Simulation summary

With mBEEF, we obtain for half-Heusler IrTiAs (under an applied pressure of 8 GPa) a mean atomic volume of 16.1 Å^3/atom.
Calculations on ordered Rb0.5Li0.5Cl (P4/nmm) (uniaxial strain ε = +1.6% along [001]) with PET-OMat-S (machine-learned potential) yield a mean atomic volume of 27.4 Å^3/atom.
With DFT-r2SCAN, we obtain for orthorhombic lanthanum gallate a mean atomic volume of 11.8 Å^3/atom. In the lab, it shows a volume of 11.74 Å³/atom (diffraction).
Calculations on zirconium monoarsenide (R3m) with HSEsol yield a mean atomic volume of 19.7 Å^3/atom. Experiment gives ZrAs (P63/mmc) a volume of 20.16 Å³/atom (diffraction).
Calculations on CdMgSTe (P3m1) with DFT-PBEsol yield a mean atomic volume of 28.5 Å^3/atom.
With SevenNet-l3i5 (machine-learned potential), we obtain for Nb4CN3 (Amm2) a mean atomic volume of 11.2 Å^3/atom.
With DFT-PBEsol, we obtain for the Ag-Au compound Ag2Au (Immm) a mean atomic volume of 16.7 Å^3/atom.
Calculations on carbon ditelluride (Pa-3) (under an applied pressure of 1.5 GPa) with rVV10 yield a mean atomic volume of 31.5 Å^3/atom.
Calculations on AlB4As5 (R3m) with DFT-PBEsol yield a mean atomic volume of 15.2 Å^3/atom.
Calculations on AlNaAsH (P63mc) (under an applied pressure of 6 GPa) with DFT-HSE06 yield a mean atomic volume of 16.4 Å^3/atom.
Calculations on the hafnium ruthenium boride HfRu2B2 (I4/mmm) (under an applied pressure of 12 GPa) with PET-MAD-S 1.6 (machine-learned potential) yield a mean atomic volume of 11.7 Å^3/atom.
Calculations on the barium magnesium oxide Ba3MgO (Pm-3m) with SevenNet-0 (machine-learned potential) yield a mean atomic volume of 36.0 Å^3/atom.
Calculations on Sn2Ge2STe3 (R3m) ((0001)-plane biaxial strain: +3%) with DFT-r2SCAN yield a mean atomic volume of 29.3 Å^3/atom.
Calculations on Zn5Hg3S7Se (P3m1) with r2SCAN+SOC yield a mean atomic volume of 22.2 Å^3/atom.
With DFT-r2SCAN, we obtain for Mg2ZrS2O2 (Cm) a mean atomic volume of 17.6 Å^3/atom.
Calculations on GaAlIn2SSe3 (Cm) with r2SCAN+D3(BJ)-ATM+SOC yield a mean atomic volume of 26.3 Å^3/atom.
With AM05, we obtain for the calcium zirconium nitride CaZrN2 (R-3m) ((0001)-plane biaxial strain: +1%) a mean atomic volume of 13.2 Å^3/atom.
With DFT-r2SCAN, we obtain for CuAu-ordered Ga0.5Al0.5As (under an applied pressure of 3 GPa) a mean atomic volume of 22.1 Å^3/atom.
With DFT-HSE06, we obtain for Cu3Ti-type SnCu3 ((001)-plane biaxial strain: +1.6%) a mean atomic volume of 14.6 Å^3/atom. In the lab, unstrained SnCu3 (Pmmn) shows a volume of 14.05 Å³/atom (diffraction).
Calculations on PtZrSSe3 (P3m1) ((0001)-plane biaxial strain: +1.5%) with rVV10 yield a mean atomic volume of 23.9 Å^3/atom.
Calculations on ZnPbSSe (P63mc) with DFT-PBEsol yield a mean atomic volume of 27.5 Å^3/atom.
Calculations on the copper indium gallium sulfide Cu2InGaS4 (I-4) with MS0 yield a mean atomic volume of 20.0 Å^3/atom.
With MACE-MPA-0 (machine-learned potential), we obtain for BeMg3As2O (P4/mmm) a mean atomic volume of 18.5 Å^3/atom.
Calculations on CoCu2Ba2O2S2 (I4/mmm) (under an applied pressure of 6 GPa) with PET-OMat-S (machine-learned potential) (remark: doubtful: it relaxed to a cell whose proportions differ from the given one's by over 8%) yield a mean atomic volume of 16.5 Å^3/atom.